Computed values

Ba1 Cu1 Ge3 [I4mm, #107] by PBEsol → cell volume per atom 20.5 A^3/atom
Sn1 Ti6 Zn1 [Pm-3, #200] by PET-OMAD-S (machine-learned potential) → cell volume per atom 16.3 A^3/atom
Al1 B1 F8 Mg1 [Cm, #8] by PET-MAD-S 1.6+D3(BJ) (machine-learned potential) → cell volume per atom 12.6 A^3/atom
O6 Pb1 Ru1 Te1 [P312, #149], biaxially strained by +2% in the (0001) plane by SevenNet-0 (machine-learned potential) → cell volume per atom 14.9 A^3/atom
RuPtAl2 [P4/mmm] by HSEsol → cell volume per atom 13.3 A^3/atom
As1 Ga3 P2 [P3m1, #156], biaxially strained by -2.25% in the (0001) plane by PET-OMAD-S (machine-learned potential) → cell volume per atom 20.2 A^3/atom
InAlPAs [P2221] by PBEsol → cell volume per atom 24.0 A^3/atom
Ba1 N1 O2 Ta1 [P4mm, #99] by HSE06 → cell volume per atom 14.2 A^3/atom
B1 titanium(IV) carbide, -1.5% strain applied along the [001] axis by GFN1-xTB (tight binding) → cell volume per atom 9.7 A^3/atom [experimental value: unstrained TiC (Fm-3m): volume = 10.13 Å³/atom (diffraction)]
Au3 P1 Se4 [Pmn21, #31] by HSE06 → cell volume per atom 25.7 A^3/atom
Ti4Cu [I4/m] by SOGGA → cell volume per atom 15.4 A^3/atom
C2 Hf1 Ta2 [Immm, #71] by PBEsol (remark: doubtful: it relaxed to a cell whose proportions differ from the given one's by over 8%) → cell volume per atom 13.5 A^3/atom
B1 Fe6 Si2 [P-62m, #189] by PBEsol → cell volume per atom 10.4 A^3/atom
Al1 Ga1 P2 [R-3m, #166] by GFN1-xTB (tight binding) → cell volume per atom 23.1 A^3/atom
Al2 Ni1 Pt1 [Fm-3m, #225] by GAM → cell volume per atom 13.5 A^3/atom
Mg2 Pb1 Pt1 Sr1 [Fmm2, #42] by PET-MAD-S 1.6 (machine-learned potential) → cell volume per atom 25.2 A^3/atom
CaGa2O4 [Fd-3m] by GFN1-xTB (tight binding) → cell volume per atom 11.3 A^3/atom [experimental value: CaGa2O4 (P21/c): volume = 13.29 Å³/atom (diffraction)]
In6 Ir1 [P4/mmm, #123], biaxially strained by -2% in the (001) plane by PET-OMAD-S (machine-learned potential) → cell volume per atom 23.0 A^3/atom
Br6 Cd1 Ir1 Rb1 [P312, #149] by TM → cell volume per atom 34.0 A^3/atom
strontium digallide [P6/mmm, #191] by r2SCAN+SOC → cell volume per atom 25.7 A^3/atom
B2Cl3I3 [P-6], at 0.5 GPa by LDA → cell volume per atom 29.3 A^3/atom
S5 Sn3 Te1 [P31m, #157] by r2SCAN+rVV10 → cell volume per atom 25.0 A^3/atom
Au4 Cu1 Sn1 [C2/m, #12] by PBEsol → cell volume per atom 17.2 A^3/atom
Li2V2Se5S [P1] by HSE06 → cell volume per atom 25.7 A^3/atom
K5AgO2Te [P4/mmm] by PBEsol → cell volume per atom 29.2 A^3/atom
ScCuAg2 [P4mm] by r2SCAN+SOC → cell volume per atom 17.0 A^3/atom
Ag1 Rh2 Si1 [P4/mmm, #123] by rSCAN → cell volume per atom 14.2 A^3/atom
Al4 As7 In4 N1 [R3m, #160], under 3 GPa by HISS → cell volume per atom 22.6 A^3/atom
Ge3 Si7 [Imm2, #44] by r2SCAN → cell volume per atom 20.9 A^3/atom
Ni2 Si2 Zr1 [I4/mmm, #139], biaxially strained by -1.5% in the (110) plane by HSE12s → cell volume per atom 13.2 A^3/atom [experimental value: unstrained Ni2 Si2 Zr1 (I4/mmm): volume = 13.61 Å³/atom (diffraction)]
1T-HfS2 [P-3m1] by optB88-vdW → cell volume per atom 22.2 A^3/atom
AsSCl [P21/m] by PBEsol+D3 → cell volume per atom 22.0 A^3/atom